CsCl-type CaPd / PET-MAD-S 1.6 (machine-learned potential) / volume per atom 21.4 A^3/atom
RbYS2 (R-3m, no. 166) / DFT (LDA) / volume per atom 25.5 A^3/atom; vs observed: volume = 26.95 Å³/atom (302 K, diffraction)
P-Ti3AlC, (001) biaxial strain, ε = -0.75% / DFT-r2SCAN / volume per atom 14.3 A^3/atom
zinc blende InAs (F-43m, no. 216) / DFT-PBE / volume per atom 29.5 A^3/atom; vs observed: volume = 27.79 Å³/atom (diffraction)
geikielite (MgTiO3) (R-3) / rigid-ion Morse (force field) / volume per atom 10.6 A^3/atom; vs observed: volume = 10.25 Å³/atom (diffraction)
ordered Mg0.5Zn0.5O (P-6m2, no. 187), [1-100] axis strained uniaxially by -1% / rigid-ion Morse (force field) / volume per atom 11.0 A^3/atom
Al (Fm-3m), -1% uniaxial strain along [110] / revPBE / volume per atom 16.3 A^3/atom; vs observed: unstrained Al (Fm-3m): volume = 16.60 Å³/atom (diffraction)
spinel CdIn2S4 / DFT-PBEsol / volume per atom 22.8 A^3/atom; vs observed: volume = 22.48 Å³/atom (diffraction)
BN (F-43m, no. 216), (001) biaxial strain, ε = -1% / RPBE / volume per atom 5.9 A^3/atom; vs observed: unstrained BN (F-43m): volume = 5.91 Å³/atom (diffraction)
B11 TiCu, (001) biaxial strain, ε = +2% / PET-OMat-S (machine-learned potential) / volume per atom 14.6 A^3/atom; vs observed: unstrained TiCu (P4/nmm): volume = 14.22 Å³/atom (diffraction)
Mg3Bi2 (C2/m, no. 12) / DFT-PBEsol / volume per atom 27.5 A^3/atom
NaTaN2 (R-3m, no. 166) / PET-OMAD-S (machine-learned potential) / volume per atom 11.8 A^3/atom